With HSE06+D3(BJ), we obtain for S-site I (I(S)) in β-GaS (1 in 16) a theoretical widest gap near the Fermi level of 1.512 eV and a theoretical gap between filled and empty levels of 0.000 eV. As measured, undoped GaS (P63/mmc) has a band gap of 2.5 eV.

Calculations on Bi-site Sn (Sn(Bi)) (site 2 of 2) in xilingolite (Bi2Pb3S6) (25% Sn) with r2SCAN yield a theoretical widest gap near the Fermi level of 0.340 eV and a theoretical gap between filled and empty levels of 0.000 eV.

With HSE06, we obtain for AgInTe2 (I-42d) a theoretical widest gap near the Fermi level of 0.989 eV and a theoretical gap between filled and empty levels of 0.989 eV. In experiments on AgInTe2 (I-42d), the band gap is 0.96 eV.

With HISS, we obtain for P-site Sb (Sb(P)) (site 3 of 3) in In7NP6 (Cm) (1 in 12) a theoretical widest gap near the Fermi level of 0.490 eV and a theoretical gap between filled and empty levels of 0.490 eV.

With HSE06, we obtain for O-site P (P(O)) (3-fold site) in C3FLa2NaO9 (P-6m2) (1 in 27) a theoretical widest gap near the Fermi level of 2.077 eV, a theoretical gap between filled and empty levels of 1.991 eV, a net spin moment of the cell of 1 μB and a largest spin moment on one atom of 0.238 μB.

With r²SCAN+rVV10, we obtain for Te-site Ti (Ti(Te)) (site 4 of 5) in Ga7Te10 (R32) (1 in 20) a theoretical widest gap near the Fermi level of 0.400 eV and a theoretical gap between filled and empty levels of 0.400 eV.

Calculations on Ag3Bi8CdS15 (Cm) (far pair) with OFR2 yield a theoretical widest gap near the Fermi level of 0.825 eV and a theoretical gap between filled and empty levels of 0.000 eV.

Calculations on P substituting for S in Cs2PdS2 (Immm) (1 in 14) with PBE0 yield a theoretical widest gap near the Fermi level of 1.972 eV, a theoretical gap between filled and empty levels of 1.972 eV, a net spin moment of the cell of 1 μB and a largest spin moment on one atom of 0.287 μB.